DFT results

crystal & space group & case & theory & remark & result & lab value \\
\hline
normal spinel MgAl$_{2}$O$_{4}$ & - & uniaxial [001] strain of -3% & PBEsol & without LO-TO splitting & highest Γ-point phonon frequency 752 cm⁻¹ & unstrained MgAl2O4 (cubic spinel, Fd-3m): highest zone-centre phonon 768 cm⁻¹ (single crystal, confocal Raman) \\
rock salt HfN & - & +1.2% (110) biaxial strain & PBEsol & - & mass density 13.80 g/cc; average nearest-neighbor distance 2.255 Å; smallest first-neighbour distance of hafnium 2.255 Å; distance from Hf to its farthest first-shell neighbor 2.278 Å; lattice strain perpendicular to the (110) planes -0.823 % & unstrained HfN (fcc, Fm-3m): density 13.84 g/cm³ (theoretical density) \\
Mg$_{4}$Tl$_{3}$Ag & Im$\bar{3}$m & - & PBEsol & - & mass density 7.761 g/cc; average nearest-neighbor distance 3.052 Å; lattice parameter a 7.048 Å; mean Tl–neighbor distance (8 nearest neighbors) 3.052 Å; mean Ag–neighbor distance (8 nearest neighbors) 3.052 Å & - \\
galena (PbS) & - & - & GW (G0W0 from PBE) & - & calculated E$_{g}$ (direct) 0.708 eV & smallest direct gap 0.41 eV (rocksalt, 300 K, direct) \\
WMoBSi & P3m1 & - & PBEsol & - & mass density 10.34 g/cc; average nearest-neighbor distance 2.322 Å; lattice parameter a 2.955 Å; cell parameter along the c axis 6.769 Å; average nearest-neighbor distance at the 6-coordinate B site 2.245 Å & - \\
B$_{2}$NP & P$\bar{4}$m2 & - & PBE & - & electron band mass 0.29 m_0 & - \\
B2 MgAg & Pm-3m & +4.5% biaxial strain in the (001) plane, other dimensions held & PBE+D3(BJ) & without LO-TO splitting & highest Γ-point phonon frequency 183 cm⁻¹ & - \\
cubic BaF$_{2}$ & Fm$\bar{3}$m & - & PBEsol & - & lowest zone-center optical phonon frequency (negative if imaginary) 183.7 cm⁻¹; isotropic average of the lattice thermal conductivity tensor at 300 K 6.730 W/(m K); isotropic average of the lattice thermal conductivity tensor at 300 K in the absence of isotopic disorder 6.746 W/(m K) & thermal conductivity 0.109 W/(cm K) (single crystal, 305 K) \\
InAl$_{2}$N$_{3}$ & P3m1 & -3% (0001) biaxial strain & PET-MAD-S 1.6 (machine-learned potential) & - & strain energy E$_{s}$ 28.03 meV per atom; average of the two in-plane principal stresses (tension taken as positive) -12.98 GPa & - \\
AuGa$_{2}$ & Fm$\bar{3}$m & -1.5% (001) biaxial strain & PBEsol & doubtful & strain energy E$_{s}$ 2.046 meV per atom & - \\
fcc Al & - & +0.8% (111) biaxial strain & SevenNet-l3i5 (machine-learned potential) & - & mean atomic volume 16.6 A^3/atom & unstrained Al (Fm-3m): volume 16.41 Å³/atom (diffraction) \\
antifluorite Rb$_{2}$Se & Fm$\bar{3}$m & - & PBE & - & electron band mass 0.31 m_0 & - \\